BaC2O2N4·3H2O (P21/c): theory against experiment

### Volume
| source | value | notes |
|---|---|---|
| r2SCAN+rVV10 | 10.32 Å³/atom | calculated |
| lab | 10.72 Å³/atom | 200 K, diffraction |